Calculated properties

We ran vdW-DF2 on Mg2ZnCdO4 [P1] (P1 site ordering) and found that its conduction-band effective mass is 0.23 m_e. When Ba2PBr [R-3m] is calculated with PBEsol+D3(BJ) (remark: without LO-TO splitting), the highest-frequency Γ mode without LO–TO splitting is 227 cm-1. When IrGa [R-3m] is calculated with GGA-PBEsol, the near-Fermi-level density of states (DOS, window half-width ≈ 0.2 eV) is 0.595 states/eV per atom, the Fermi velocity averaged over the Fermi surface is 6.413 10⁵ m/s and the structural energy difference relative to the Pnma form is 13.46 meV atom⁻¹. When Zn4SiGe3O12 [Cm] is calculated with PET-OMAD-S (machine-learned potential), the average volume per atom is 13 Å³ per atom. We ran HSE on PbSn4HgSe6 [P2/m] ((010) plane strained biaxially by +1%) and found that its near-Fermi-level density of states (DOS, window half-width ≈ 0.4 eV) is 0.133 states/eV per atom. We ran MACE-MPA-0 (machine-learned potential) on PbLa2O4 [Fd-3m] and found that its formation energy per atom is -2.8 eV/atom. When TaTi [P4/nmm] (+3% biaxial strain in the (100) plane, other dimensions held) is calculated with r²SCAN, the ⟨dNN⟩ is 2.864 Å, the minimum first-shell distance around Ta is 2.844 Å and the maximum first-shell bond length around tantalum is 3.459 Å. We ran GGA-PBEsol on Fe14AlSn [Cmmm] ((010) plane strained biaxially by -1%) and found that its net magnetization is 1.8 Bohr magnetons per atom. When TaPt6Sn [P4/mmm] is calculated with HSE, the theoretical bandgap energy is 0.0 eV. We ran HSE on SnWS2Se2 [P-3m1] and found that its near-Fermi-level density of states (DOS, window half-width ≈ 0.2 eV) is 0.157 states/eV per atom. We ran r²SCAN on Sn7Ge2Si5 [R3m] and found that its unit cell dimension a is 4.266 Å, its c lattice constant is 73.55 Å, its mass per unit volume is 4.798 g cm⁻³ and its ⟨dNN⟩ is 2.545 Å. We ran r²SCAN+D3(BJ) on C9H7N3 [P-1] and found that its conduction-band effective mass is 1.72 m_e. When CaTiIrAl [P4/nmm] is calculated with r²SCAN+rVV10 (remark: doubtful), the near-Fermi-level density of states (DOS, window half-width ≈ 0.4 eV) is 0.345 states/eV per atom. When Sc4BiSe3 [Pmmm] is calculated with r²SCAN, the near-Fermi-level density of states (DOS, window half-width ≈ 0.2 eV) is 0.566 states/eV per atom. We ran LDA on Pb6SSe3Te2 [P3m1] (remark: doubtful: it includes the strain energy of another functional's geometry) and found that its formation energy per atom is -0.5 eV/atom. When Sr3MnN3 [P6_3/m] ((0001) plane strained biaxially by -1%) is calculated with GGA-PBEsol, the near-Fermi-level density of states (DOS, window half-width ≈ 0.4 eV) is 0.476 states/eV per atom, the largest single-site spin moment (m_max) is 0.994 μ_B, the ΔE vs. the undeformed cell is 1.332 meV atom⁻¹ and the avg. in-plane stress (+ = tension) is -1.138 GPa. We ran MACE-MPA-0 (machine-learned potential) on PbO2 [Pnma] ((010) plane strained biaxially by +1.5%) and found that its average volume per atom is 14 Å³ per atom. Measurements on unstrained PbO2 (P42/mnm) find a volume of 13.87 Å³/atom (diffraction). When Ca2In [P-62m] (fixed Sr2In cell) is calculated with PET-OMAD-S (machine-learned potential), the isotropic shear modulus μ (Hill approximation) is 9.10 GPa, the VRH-averaged elastic modulus E is 22.14 GPa, the elastic tensor component C11 is 23.54 GPa, the elastic tensor component C12 is 7.62 GPa, the elastic tensor component C13 is 9.49 GPa and the elastic tensor component C33 is 17.58 GPa. We ran GGA-PBEsol on TaAs2 [C2/m] (+2.25% shear, axes [010] and [001]) and found that its R at 589 nm is 49.03 %, its refractive index at 589 nm is 4.835, its k at 589 nm is 1.975, its refractive index at 193 nm is 1.718 and its k at 193 nm is 2.720. When Y5Mo2S12 [C2/m] is calculated with r²SCAN, the formation energy per atom is -1.8 eV/atom. When ZrMn6GaSn5 [P-6m2] is calculated with LDA, the near-Fermi-level density of states (DOS, window half-width ≈ 0.4 eV) is 0.601 states/eV per atom, the spin polarisation of the electronic states near the Fermi level is -3.75 % and the largest single-site spin moment (m_max) is 2.432 μ_B. When MgAg2TeSe4 [Imma] is calculated with TM, the near-Fermi-level density of states (DOS, window half-width ≈ 0.4 eV) is 0.310 states/eV per atom. When AlGa3Se4Te2 [Cm] is calculated with GGA-PBEsol, the theoretical bandgap energy is 0.7 eV. When SrIr3Ga2 [P6/mmm] (+2.25% shear, axes [1-100] and [11-20]) is calculated with PET-OMAD-S (machine-learned potential), the ΔE vs. the undeformed cell is 2.086 meV atom⁻¹ and the shear component of the stress tensor is 1.723 GPa. We ran r²SCAN+rVV10 on C8H8ClNO6 [P-1] (at a pressure of 6 GPa) and found that its theoretical minimum direct band gap is 2.939 eV. When AcCd2BiO6 [R3] (under biaxial strain of -3.6% in the (0001) plane, other dimensions fixed) is calculated with mBJ, the hole effective mass mh* harmonically averaged over directions is 2.822 m_e. When Ca2PtO4 [Cmmm] (at a pressure of 6 GPa) is calculated with r²SCAN (remark: doubtful), the hole effective mass mh* harmonically averaged over directions is 1.678 m_e. We ran GFN1-xTB (tight binding) on Pb4CdSe5 [I4/mmm] (remark: without LO-TO splitting) and found that its highest-frequency Γ mode without LO–TO splitting is 172 cm-1. When VPt4SSe9 [P3m1] is calculated with r²SCAN+rVV10, the average volume per atom is 21 Å³ per atom. When Sr2Co2CuO5 [Amm2] is calculated with r²SCAN, the average volume per atom is 13 Å³ per atom. When Ca2AlNbO6 [C2/m] is calculated with GGA-PBEsol, the average volume per atom is 11 Å³ per atom. We ran LDA on FeTeCl7 [P1] (remark: doubtful) and found that its hole effective mass mh* harmonically averaged over directions is 4.168 m_e.